DFT results

lithium gallium sulfide (LiGaS2) (I-42d) (keeping the LiInS2 lattice) was studied in DFT (PBEsol), where its lowest optical phonon at the zone centre (negative if imaginary) equals 117.6 cm⁻¹, its mean electronic relative permittivity equals 4.981, its long-wavelength refractive index (mean over directions) equals 2.232 and its birefringence (extraordinary less ordinary index) equals 0.144.

Within DFT (PBEsol), zinc-blende ZnSe (uniaxial [110] strain of +1.5%) is found to have a volume of 22.5 Å³/atom. As measured, unstrained ZnSe (F-43m) has a volume of 22.55 Å³/atom (diffraction).